Computed values

ordered In0.75Al0.25P0.75As0.25 (No. 6) by EV93 → theoretical band gap 1.30 eV
InCo (No. 221) by vdW-DF-cx → theoretical band gap 0.00 eV
Cs2SiH6 (Fm-3m) by r2SCAN meta-GGA → theoretical band gap 2.82 eV
ordered In0.75Ga0.25Te0.25Se0.75 (No. 6), Pm configuration, 28% heteroatomic pairs by rMGGAC → theoretical band gap 1.20 eV
Al5Ni2Hf (No. 139), (001)-plane biaxial strain: -4.5% by HSE12s → theoretical band gap 0.00 eV
ordered Al0.25In0.75Br3 (No. 5), (100)-plane biaxial strain: +1.6% by rev-vdW-DF2 → theoretical band gap 2.25 eV
tetragonal InTe (I4/mcm), +2.4% uniaxial strain along [001], other dimensions held by HSE06 hybrid DFT → theoretical band gap 0.39 eV [lab value: unstrained InTe (tetragonal TlSe-type, I4/mcm): band gap = 0.4 eV (77 K, scanning tunnelling spectroscopy)]
Nb2SrLi2O7 (No. 139), (001)-plane biaxial strain: -1% by HSE06 hybrid DFT → theoretical band gap 3.00 eV
InGaAlTe4 (P-4), P-4 order with 67% unlike pairs by HSE06 hybrid DFT → theoretical band gap 0.00 eV
FePt4Zn (P4/mmm), -4.5% biaxial strain in the (001) plane by r2SCAN meta-GGA → theoretical band gap 0.00 eV
SnCd2Sr3Ge (No. 15) by DFT (PBEsol) (remark: doubtful: it relaxed to a cell whose proportions differ from the given one's by over 8%) → theoretical band gap 0.00 eV
HgMnTe2 (No. 166), ++−− spin pattern by HSE06 hybrid DFT → theoretical band gap 0.00 eV
AgCuSi4N6 (No. 187) by HSE06 hybrid DFT → theoretical band gap 0.85 eV
Al2MoNb3B2 (No. 156) by HSE06 hybrid DFT → theoretical band gap 0.00 eV
TiCa3N3 (No. 63) by HSE06 hybrid DFT → theoretical band gap 0.00 eV
ordered Sn3CdTe0.5Se3.5 (No. 139) by r2SCAN meta-GGA → theoretical band gap 0.00 eV
TiBrI2 (No. 40), uniaxial [010] strain of +3%, laterally clamped by HSE06+D3(BJ) (remark: doubtful) → theoretical band gap 0.84 eV
ZnIr3V2 (No. 123) by PBEsol+DMFT → theoretical band gap 0.00 eV
Lu3NiGa2Al3 (P-62m) by DFT (PBEsol) → theoretical band gap 0.00 eV
P4SO6 (No. 14), under an applied pressure of 3 GPa by PBEsol+D3(BJ) → theoretical band gap 2.62 eV
ordered Sn0.5Si0.5O2 (No. 65) by QSGW → theoretical band gap 5.85 eV
BaCrS2 (P4/nmm), -1.5% biaxial strain in the (001) plane by WC → theoretical band gap 0.00 eV
Ag2ScMg (No. 123) by optB88-vdW → theoretical band gap 0.00 eV
V2GaC (P63/mmc) by MS-B86bl → theoretical band gap 0.00 eV
PbH3Br (No. 36) by HSE06+D3 → theoretical band gap 4.20 eV
ordered GeSe0.5Te0.5, ultrathin sheet by rMS-RPBEl → theoretical band gap 0.60 eV
TaTiNb2C4 (No. 156) by HSE06 hybrid DFT → theoretical band gap 0.00 eV
ZnPd3Sr2Ge4 (No. 115), uniaxially strained by +1% along [001] by BEEF-vdW → theoretical band gap 0.00 eV
SnSb3 (No. 166) by WC → theoretical band gap 0.00 eV
CO2 (No. 167), under an applied pressure of 1 GPa by TM → theoretical band gap 6.66 eV
In2AgF7 (No. 166) by HSE06 hybrid DFT → theoretical band gap 2.61 eV
TiCrIrZn (F-43m), -1% uniaxial strain along [001] by r²SCAN-L → theoretical band gap 0.00 eV